According to r2SCAN shifted to the HSE06 gap, InLiO8Se2 (C2/m) has a refractive index at long wavelengths of 1.76, an electronic permittivity of 3.10, a refractive index at 589 nm of 1.78, a birefringence at long wavelengths of 0.044, a birefringence at 589 nm of 0.045 and a Abbe number of 45.
According to r2SCAN+rVV10 shifted to the HSE06 gap, C11H19ClNNbOSi (P-1) has a refractive index at long wavelengths of 1.74, an electronic permittivity of 3.03, a refractive index at 589 nm of 1.78, a birefringence at long wavelengths of 0.149, a birefringence at 589 nm of 0.169 and a Abbe number of 29.
At the r2SCAN level, In3LaNi (I4mm) shows a quadrupole coupling size (Ni) of 1.42 MHz and a highest NQR line (Ni) of 0.712 MHz.
At the r2SCAN level, YIr4Si2 (P42/mnm) shows an absorption of a small sphere in water (400 to 700 nm) of 11 μm²/μm³ and an absorption of a small sphere in water (700 to 1350 nm) of 4.4 μm²/μm³.
At the r2SCAN+rVV10 level, C22H14Cl2F4N6O2Zn (C2) shows a nearest neighbours (Zn–Cl) of 2.19 Å.
According to r2SCAN+U shifted to the HSE06 gap, F6KNiSc (Imma) has a refractive index at 589 nm (along a) of 1.45, a refractive index at 589 nm (along b) of 1.42 and a refractive index at 589 nm (along c) of 1.44.
According to HSE06, K2O4Zn3 (C2/c) has a calculated band gap of 3.12 eV.
According to r2SCAN+rVV10, CsNaP2Pt (Cmcm) has a hole mass (along c) of 0.14 m_e, a hole mass (along b) of 3.4 m_e and a hole mass (along a) of 6.5 m_e.
At the r2SCAN+rVV10 level, C16H10O5 (Pc) shows a hole mass (along a) of 1.2 m_e and a hole mass (along b) of 3.9 m_e.
At the r2SCAN+U level, CuO8S2Tl (P-3) shows an energy above hull of 80 meV/atom, a density of 4.67 g/cm³ and a formation energy with spin-orbit coupling of -1.275 eV/atom.
According to r2SCAN shifted to the HSE06 gap, BC3K2N3 (Fdd2) has an onset of direct absorption at 1 per μm of 3.46 eV, a calculated onset above band gap of 0.03 eV, an onset of direct absorption at 10 per μm of 3.60 eV, a direct absorption at 589 nm of 0.00 per μm and an efficiency of an ideal solar cell 0.5 μm thick by direct absorption of 1.4 %.
At the r2SCAN level, gadolinium orthothiophosphate (I41/acd) shows a volume of 23.3 Å³/atom. When it is measured, the volume is 22.82 Å³/atom (diffraction).
According to r2SCAN, AuGe2LaRh (P4/nmm) has a unscreened plasma energy of free electrons of 4.75 eV, a least unscreened plasma energy over polarisations of 3.77 eV, a lowest plasmon of 13.03 eV, a plasmonic quality −ε1/ε2 at 633 nm of 0.17, a sunlight absorbed by an opaque piece of 43 % and a daylight through a 10 nm film of 36 %.
According to r2SCAN+rVV10 shifted to the HSE06 gap, C5H16NO5P (P-1) has an onset of direct absorption at 1 per μm of 7.77 eV, a calculated onset above band gap of 0.63 eV, an onset of direct absorption at 10 per μm of 9.09 eV, a direct absorption at 589 nm of 0.00 per μm and an efficiency of an ideal solar cell 0.5 μm thick by direct absorption of 0.0 %.
At the r2SCAN level, CKO7PSn (P21) shows a volume of 14.2 Å³/atom.
At the r2SCAN level, AuCuInRh (Pmmm) shows an interband ε2 (0.5 eV) of 62, an interband ε2 (0.75 eV) of 37, an interband ε2 (1 eV) of 28, an interband ε2 (1.25 eV) of 25, an interband ε2 (1.5 eV) of 21 and an interband ε2 (2 eV) of 15.
At the r2SCAN level, Ga2GeRh5 (Pbam) shows a unscreened plasma energy of free electrons of 2.54 eV, a least unscreened plasma energy over polarisations of 2.10 eV, a lowest plasmon of 20.21 eV, a plasmonic quality −ε1/ε2 at 633 nm of 0.02, a sunlight absorbed by an opaque piece of 39 % and a daylight through a 10 nm film of 16 %.
At the HSE06 level, KUO3I (P21/m) shows a calculated band gap of 2.57 eV.
According to r2SCAN, Mg2Ni2Al3 (C2/m) has a states at the Fermi level per eV per atom of its element (Ni 3d) of 0.25 and a states at the Fermi level per eV per atom of its element (Al 3p) of 0.29.
According to HSE06, N3Sc4Si3Ti2 (C2/c) has a calculated band gap of 0.00 eV.
According to r2SCAN, CeK2O8P2 (P21/c) has an elastic constant (C11) of 86.8 GPa, an elastic constant (C12) of 40.8 GPa, an elastic constant (C13) of 27.5 GPa, an elastic constant (C22) of 140 GPa, an elastic constant (C23) of 27.8 GPa and an elastic constant (C33) of 105 GPa.
At the r2SCAN level, BPd2RhY (P4/mmm) shows a plasma frequency of 3.78 eV, a rms Fermi velocity of 3.28 ×10⁵ m/s, a resistivity times mean free path of 14.0 ×10⁻¹⁶ Ω m², a lowest plasma frequency of 3.65 eV, a highest plasma frequency of 4.01 eV and a resistivity times mean free path along best axis of 12.0 ×10⁻¹⁶ Ω m².
At the GW (G0W0@r2SCAN) level, Rb3Er(PO4)2 (P-3m1) (remark: 4f levels left out) shows a calculated least direct gap of 8.23 eV, a quasiparticle weight at valence top of 0.80 and a quasiparticle weight at conduction bottom of 0.88.
According to r2SCAN, As12Fe4Y (Im-3) has a states at the Fermi level per eV per atom of its element (Y 4d) of 0.089, a states at the Fermi level per eV per atom of its element (Fe 3d) of 0.85, a states at the Fermi level per eV per atom of its element (As 4s) of 0.007 and a states at the Fermi level per eV per atom of its element (As 4p) of 0.11.